Simulation summary

GaAlO3 (R32); GGA-PBE (remark: doubtful: it includes the strain energy of another functional's geometry); formation energy per atom -2.35 eV per atom
CuPS2 (Amm2, orthorhombic); PET-OMAD-S (machine-learned potential); lowest optical-branch frequency at the BZ center (negative for an imaginary mode) -296.7 cm-1
Au2ScGaO4 (P-3m1); GGA-PBE; a-axis lattice constant 3.156 Å; cell parameter along the c axis 12.35 Å; ρ_calc 8.927 g/cc; mean nearest-neighbour (NN) spacing 2.071 Å
Pt3Pd3GeSi2 (P-62m, hexagonal), (0001) plane strained biaxially by +1.2%; GGA-PBE; density of electronic states g(E) within roughly 0.2 eV on either side of the Fermi level 0.192 states/eV per atom; E_strain 2.302 meV/atom; avg. in-plane stress (+ = tension) 1.826 GPa
LiNiZrO4 (Pmc21, orthorhombic); PBE+U; a-axis lattice constant 3.198 Å; length of lattice vector b 5.071 Å; cell parameter along the c axis 9.305 Å
SiO2 (P1), -3.6% biaxial strain in the (001) plane, other dimensions held; GGA-PBE (remark: doubtful); reciprocal of the direction-averaged inverse hole effective mass 4.537 mₑ
NiAg (R-3m, rhombohedral); EAM (force field); lowest optical-branch frequency at the BZ center (negative for an imaginary mode) 94.07 cm-1
alpha-CsCl (Pm-3m), +0.5% biaxial strain in the (111) plane; GGA-PBEsol; calculated band-gap energy 5.23 eV; vs lab value: unstrained CsCl (Pm-3m): band gap = 8.4 eV (approximate, exciton absorption not clearly separated, optical absorption)
Mn3GeC (Pm-3m, cubic); r²SCAN; net spin moment 1.54 μ_B/atom
SnGe3Si2N8 (Pm, monoclinic), [001]–[010] shear strain: +6.75%; r2SCAN+rVV10; average electron effective mass 0.31 mₑ
2H-SiC (P63mc), started as wurtzite; PET-OMat-S (machine-learned potential); total energy with respect to the P3m1 structure 5.79 meV/atom
zinc-blende InP (F-43m), +1% biaxial strain in the (001) plane; GFN1-xTB (tight binding); volume 26.9 Å³ per atom; vs lab value: unstrained InP (F-43m): volume = 25.03 Å³/atom (diffraction)
NbN (P63/mmc, hexagonal), lattice fixed to that of HfN; r²SCAN (remark: doubtful); average Fermi velocity 4.838 10⁵ m/s
delta-HfH2; SevenNet-l3i5 (machine-learned potential) (remark: doubtful: the cell is unstable against strain in DFT); elastic stiffness c11 110.1 GPa; elastic stiffness c12 160.1 GPa; elastic stiffness c44 0.83 GPa
CdZn2Se3 (P3m1, trigonal); r²SCAN; reciprocal of the direction-averaged inverse hole effective mass 0.366 mₑ
Hf2Zr2TiN5 (R-3m, rhombohedral); vdW-DF2; formation energy per atom -1.88 eV per atom
WMnZn (Ama2, orthorhombic); PET-OMat-S (machine-learned potential); formation energy per atom 0.16 eV per atom
InGaSSe (Pm, monoclinic), +1.5% [100] uniaxial strain; PBE+D3(BJ); average electron effective mass 0.11 mₑ
CdZnSi2S6 (R3, rhombohedral); GGA-PBE; average electron effective mass 0.58 mₑ
Sc2AlGaN4 (P4/mmm, tetragonal); GGA-PBE; a-axis lattice constant 3.091 Å; cell parameter along the c axis 8.805 Å; ρ_calc 4.790 g/cc; mean nearest-neighbour (NN) spacing 2.151 Å
SnWO5 (Cc, monoclinic), -2% [010] uniaxial strain; GGA-PBEsol; E_strain 2.104 meV/atom; uniaxial normal stress (compression negative) -2.582 GPa
B2NP (R3m, rhombohedral); GGA-PBE (remark: without LO-TO splitting); highest-frequency Γ mode without LO–TO splitting 996 cm-1
NbSe2, ultrathin sheet, uniaxial strain εyy = +2.4%, y in-plane and ⊥ shortest lattice vector; GGA-PBEsol; mean nearest-neighbour (NN) spacing 2.586 Å; out-of-plane distance between the outermost atoms 3.323 Å; shortest Nb–X distance (X in the first shell) 2.586 Å; maximum first-shell Nb–neighbour separation r_max 2.604 Å; transverse in-plane strain ε_trans -0.800 %
Ni3Ag (Fm-3m); LAK; calculated band-gap energy 0.00 eV